When trigonal WSSe in P-3m1 is calculated with optB88-vdW, the calculated minimum direct band gap is 1.719 eV. As measured, WSSe (alloy, P63/mmc) has an optical gap of 1.77 eV (1 layer, micro-photoluminescence peak). We ran PET-MAD-S 1.6 (machine-learned potential) on monoclinic Cd2V2O7 (cadmium pyrovanadate) in C2/m ((001) in-plane biaxial strain of -3.6%, no out-of-plane cell relaxation) and found that its E_strained − E_unstrained is 24.03 meV per atom and its average in-plane normal stress (+ tensile, − compressive) is -8.174 GPa. We ran GFN1-xTB (tight binding) on hexagonal Nb2S3Se in P-6m2 (P-6m2-ordered, unlike-pair fraction 15%) and found that its calculated band gap is 0.00 eV. We ran PBEsol on RbMgF3 in Pm-3m (on the lattice of CsMgF3) and found that its average distance from each atom to its closest neighbor is 2.260 Å and its ⟨d⟩ from the Rb site to its 12 NNs is 2.951 Å. We ran HSE06 on zinc blende aluminium nitride ((001) in-plane biaxial strain of +1.6%, no out-of-plane cell relaxation) and found that its calculated band gap is 4.42 eV. Experimentally, unstrained AlN (zincblende, F-43m) has a band gap of 5.34 eV. When cubic LiAu in Pm-3m (using the AuMg cell parameters) is calculated with LDA, the mean density of states in a window of roughly ±0.2 eV centred on EF is 0.221 states/eV per atom and the mean Fermi speed is 10.88 10⁵ m/s. When tetragonal Co4FeMgO8 in I-4m2 is calculated with PBE+U, the a is 5.769 Å and the cell parameter along the c axis is 8.238 Å. When cubic gallium(III) arsenide is calculated with r²SCAN, the bulk modulus B0 is 74 GPa. In the lab, it shows a bulk modulus of 75.4 GPa (single crystal, 298 K, from single-crystal elastic constants). We ran r²SCAN on Sc3PbC in Pm-3m and found that its mean density of states in a window of roughly ±0.2 eV centred on EF is 0.499 states/eV per atom, its modulus of rigidity (Hill average) is 82.42 GPa, its Young's modulus (Voigt–Reuss–Hill average) is 195.2 GPa, its C11 is 221.8 GPa, its C12 is 43.40 GPa and its C44 is 78.17 GPa. We ran SevenNet-0 (machine-learned potential) on L12 Zn3Ti and found that its polycrystalline longitudinal sound velocity is 4.511 km/s, its shear sound speed (polycrystalline) is 1.875 km/s and its Debye temperature derived from elastic moduli is 255.2 K. When cubic Al3Co20C6 in Fm-3m is calculated with PBE, the volume is 9.5 Å3/atom. We ran PBE0 on In5P4As in Imm2 and found that its calculated band gap is 1.52 eV.